DFT results

1. monoclinic MnCdSe₂ (Cm, #8), uniaxial [001] strain of +2.25%, laterally clamped: PBE0 maximum local spin moment 4.356 μB
2. CrPCl (P-6m2), at 2 GPa: rev-vdW-DF2 DOS within ~0.2 eV of E_F 0.744 states/eV per atom, spin polarization near E_F 75.29 %, maximum local spin moment 3.656 μB
3. rhombohedral Zn₂Ca₃O₅ (R3̄m, #166): r²SCAN (remark: doubtful: it includes the strain energy of another functional's geometry) ΔE_f -2.5 eV atom⁻¹
4. trigonal MoBaP₂O₈ (P3̄m1, #164): GGA-PBEsol C13 40.72 GPa, C33 82.26 GPa, C44 42.62 GPa, maximum local spin moment 1.632 μB [experimental value: MoBaP2O8 (monoclinic yavapaiite-type, C2/m): ordered moment = 1.42 μB (for Mo, 1.5 K, neutron powder diffraction)]
5. rhombohedral ordered Sn₀.₅Ge₀.₅Pb₆ (R3m, #160): r²SCAN (remark: doubtful: it includes the strain energy of another functional's geometry) ΔE_f 0.2 eV atom⁻¹
6. cesium silver indium chloride double perovskite: GGA-PBEsol m_e* 0.26 mₑ
7. TiSiO4 (Pmc21): GGA-PBE isotropic shear modulus μ (Hill approximation) 24.73 GPa, Young's modulus E in the Hill approximation 58.06 GPa, ν (Hill average) 0.174, isotropic aggregate V_P 5.564 km s⁻¹, v_t (polycrystal) 3.496 km s⁻¹, Debye temperature from elastic constants 428.4 K
8. Pb2HfTiO6 (P21/c): GGA-PBEsol cell volume per atom 13 Å3/atom